Calculated properties

HISS run on PdNi (space group P3m1), (11-20) surface, 7.9 Å film finished: computed band gap = 0.00 eV
PET-OMat-S (machine-learned potential) run on L12 Pt3Sn (space group Pm-3m) finished: energy of formation = -0.38 eV per atom [experiment: formation enthalpy -200 kJ/mol (give or take 0.022, at 298 K, by direct calorimetry)]
GGA-PBEsol run on Mg2Cd2SeTe3 (space group R3m, No. 160), In incorporated on the Cd sublattice (next to 4 Te), 1 out of 8 finished: substitution energy = 0.84 eV
DFT-LDA run on InGa2P3 (space group Pmn21, No. 31), Ge incorporated on the P sublattice (next to 1 Ga and 3 In), 1 out of 12 finished: substitution energy = 1.35 eV
r²SCAN run on Rb2CdSnTe4 (space group I-42m, No. 121), (100) surface plane, 8.8 Å slab finished: surface energy = 0.19 J/m²
HSE run on Cd5Zn3S7Te (space group Cm, No. 8), neutral O interstitial, supercell size: 32 atoms finished: computed widest gap near the Fermi level = 2.112 eV, computed gap between filled and empty levels = 2.112 eV
r²SCAN run on cubic antiperovskite Ca3GeO (space group Pm-3m, No. 221), Sc incorporated on the Ca sublattice, 1 out of 24 (remark: doubtful: a reported test of magnetic order or of stability may not show what is said of it) finished: substitution energy = 0.61 eV
GGA-PBEsol run on LiUN2 (space group I41/amd, No. 141), B incorporated on the N sublattice, 1 out of 16 finished: substitution energy = 4.04 eV
HSE run on scheelite-type CaMoO4 (space group I41/a, No. 88), Fe incorporated on the Ca sublattice, 1 out of 4 finished: substitution energy = 4.86 eV
PET-OMat-S (machine-learned potential) run on Co3Ga2Ge2 (space group C2/m, No. 12) finished: volume = 13.4 Å³ per atom
PBEsol+DMFT run on MnFe2Si (space group Fm-3m, No. 225), Be incorporated on the Fe sublattice, with 12.5% beryllium finished: largest lasting moment of a d shell in the paramagnet = 2.651 μB, largest instantaneous moment of a d shell = 2.998 μB
GGA-PBEsol run on CaV2O5 (space group P21/m, No. 11), Ir incorporated on the Ca sublattice, 1 out of 4 (remark: doubtful: it relaxed to a cell whose proportions differ from the given one's by over 8%) finished: substitution energy = 7.77 eV